DFT results

Q: What does PBEsol give for HfTaWMo in Pmmm?
A: The ρ(300 K) is 12.0 uOhm cm.

Task: estimate the HSE06 result for Ba4Sn3GeO12 in P1.
Answer: formation energy per atom -2.17 eV/atom

Task: estimate the LDA result for monoclinic Cd2SbAsBr2 in Pm, no. 6 (remark: doubtful: it includes the strain energy of another functional's geometry).
Answer: ΔH_mix relative to CdSbBr (P21/m) and CdAsBr (P21/m) -6.724 meV/atom

Q: What does PBEsol give for tetragonal zinc copper silicide (Zn4CuSi) in P4/mmm, no. 123?
A: The ρλ product along [001] is 10.80 10⁻¹⁶ Ω m².

Q: What does PBEsol+D3(BJ) give for trigonal HgCdSTe in P3m1, no. 156?
A: The calculated bandgap is 0.00 eV.

Q: What does r2SCAN give for orthorhombic indium(I) iodide (InI) in Cmcm, no. 63 (remark: without LO-TO splitting)?
A: The top zone-centre optical mode is 82 cm-1.

Q: What does r2SCAN give for α-germanium nitride (uniaxial [11-20] strain of +1.2%)?
A: The average transverse strain is -0.318 %.

Task: estimate the rev-vdW-DF2 result for orthorhombic zirconium nitride (Zr2N) in Pnnm, no. 58.
Answer: density of states within about 0.2 eV of the Fermi energy 0.520 states/eV per atom

Task: estimate the PET-OMat-S+D3(BJ) (machine-learned potential) result for CuAu-I ordered InGaAs2 in P-4m2, no. 115 (uniaxial [001] strain of +1%).
Answer: V/N 25.8 Å³/atom

When YZnAsO (P4/nmm) is measured, the band gap is 1.9 eV (optical).
Task: estimate the HSE06 result for tetragonal YZnAsO in P4/nmm, no. 129.
Answer: calculated bandgap 1.84 eV

Task: estimate the LDA result for monoclinic lithium barium strontium phosphide (Li4Ba3SrP4) in C2/m, no. 12.
Answer: V/N 23.4 Å³/atom

Q: What does PBEsol give for tetragonal Ti-Zr-Al compound Ti2ZrAl5 in I4/mmm, no. 139?
A: The calculated bandgap is 0.00 eV.